When the (110) surface of NaCdInBi2 (P2/m) is calculated with r2SCAN+rVV10, the surface energy σ is 0.4 J/m².
When monoclinic Tc₄Os₃Al (Pm) is calculated with r2SCAN, the volume per atom is 14 Å^3/atom.
We ran r2SCAN+rVV10 on RbCdAs (Pnma) and found that its B0 is 39 GPa.
When monoclinic BaIr₂O₅ (C2/m) is calculated with r2SCAN, the volumetric mass density is 8.89 g cm⁻³, the formation energy with respect to competing phases is -4 meV atom⁻¹, the E_coh is 5.31 eV/atom and the density of states at the Fermi level is 0.22 per eV per atom.
Experimentally, Sb2Se2S (alloy, Pnma) has a band gap of 1.25 eV (nanostructure, optical absorption). We ran HSE06 on Sb2Se2S (P-3m1) and found that its calculated energy band gap is 0.4 eV.
When a (101̄1)-oriented trigonal HfTa₂Co₉ surface (P3̄m1) is calculated with r2SCAN, the work function φ is 4.4 eV.
Experiment gives Cr (Im-3m) a band gap of 0 eV (a metal, no gap). We ran r2SCAN on cubic Cr (Pm3̄n) (without spin polarization) and found that its calculated energy band gap is 0.0 eV.
We ran G₀W₀@r2SCAN (with r2SCAN's spin-orbit coupling added) on orthorhombic Sb(BF₄)F₄ (Cmcm) and found that its calculated Eg^dir (G0W0+SOC) is 10.01 eV and its smallest vertical gap minus band gap by single-shot GW including spin-orbit effects is 0.00 eV.
When orthorhombic YRhO₃ (Pnma) is calculated with G₀W₀@r2SCAN, before the exciton, the calculated G0W0 band gap without excitonic effects is 2.13 eV.
When trigonal VRu₃Si₂ (P3̄m1) (double counting: fixed, bands: r2scan, kelvin: 600) is calculated with r2SCAN+DMFT at 600 K with a fixed double counting, the magnetic-ion share of the DMFT DOS at the gap edge where that share is smaller (0 if gapless or if a wide band sets the gap) is 0.00 %.
We ran r2SCAN+DMFT at 600 K on tetragonal Ti₂O₃ (I4̄2d) (double counting: following, bands: r2scan, kelvin: 600) and found that its share of a single magnetic ion species in the poorer gap edge's states by dynamical mean field theory (DMFT) is 92 %.
We ran r2SCAN+U+rVV10 on trigonal FeOBr (P3m1) and found that its B0 is 54 GPa.
We ran r2SCAN on tetragonal Au₄MoO₄ (I4/mmm) and found that its volumetric mass density is 9.91 g cm⁻³, its formation energy with respect to competing phases is 269 meV atom⁻¹, its E_coh is 4.09 eV/atom and its density of states at the Fermi level is 0.22 per eV per atom.
We ran r2SCAN on triclinic CaTi₂Te₅ (P1̄) and found that its volumetric mass density is 5.12 g cm⁻³, its formation energy with respect to competing phases is 115 meV atom⁻¹ and its E_coh is 3.84 eV/atom.
We ran r2SCAN+rVV10 on cubic NbFe₂ (Fd3̄m) and found that its volume per atom is 14 Å^3/atom.
When monoclinic PdGaF₇ (C2) is calculated with r2SCAN+rVV10, the volumetric mass density is 4.94 g cm⁻³, the formation energy with respect to competing phases is 7 meV atom⁻¹ and the E_coh is 3.59 eV/atom.
When rock-salt BaTe (Fm-3m) is calculated with the RPA on two polymorphs, the RPA correction to ΔE relative to the starting polymorph is 0.0 meV atom⁻¹ and the energy above the starting polymorph (RPA) is 0.0 meV atom⁻¹.
When orthorhombic TmMnB₄ (Pbam) is calculated with r2SCAN, the volume per atom is 9 Å^3/atom.
We ran r2SCAN+U on tetragonal Al₂WO₆ (P4₂/mnm) and found that its calculated minimum direct band gap is 2.35 eV.
When a (001)-oriented monoclinic LiBeSc₅V₂N₈ surface (P2/m) is calculated with r2SCAN, the ionization potential (IP) is 2.4 eV.
We ran r2SCAN on tetragonal CaNi₂H₂ (I4/mmm) (remark: the magnetic order is undecided) and found that its net magnetization is 0.2 μ_B/atom.
When cubic Y₂Os₂O₇ (Fd3̄m) is calculated with HSE06, the heat of formation is -2.2 eV/atom.
When ZrCo2 (Fd-3m) is measured, the density is 8.46 g/cm³. When hexagonal ZrCo₂ (P6₃/mmc) is calculated with r2SCAN, the volumetric mass density is 8.28 g cm⁻³, the E_coh is 5.25 eV/atom and the density of states at the Fermi level is 0.921 per eV per atom.
We ran r2SCAN+rVV10 on monoclinic Hf₂SnO₆ (P2₁/c) and found that its volumetric mass density is 9.04 g cm⁻³, its formation energy with respect to competing phases is 21 meV atom⁻¹ and its E_coh is 6.98 eV/atom.